Calculated properties

At the GGA-PBE level, rhombohedral Cd1 Pb3 S4 [R-3m] (biaxial ε_∥ = +3%, (0001) plane) shows a directionally averaged hole effective mass (harmonic mean) of 0.328 m_e, an E_strain of 11.35 meV per atom and a mean in-plane stress σ_∥ (positive = tensile) of 2.388 GPa.
At the SevenNet-0 (machine-learned potential) level, tetragonal K1 O3 Sn1 [P4mm] shows a mean atomic volume of 17 A^3/atom.
At the GGA-PBE level, cubic Co1 Ru7 [Im-3m] (remark: doubtful) shows a density of states N(E) averaged over approximately E_F ± 0.2 eV of 2.252 states/eV per atom.
At the GGA-PBEsol level, trigonal Hg1 Te1 [P3221] (biaxial ε_∥ = +1.5%, (0001) plane) shows a mean atomic volume of 30 A^3/atom. Experimentally, unstrained Hg1 Te1 (F-43m) has a volume of 34.01 Å³/atom (diffraction).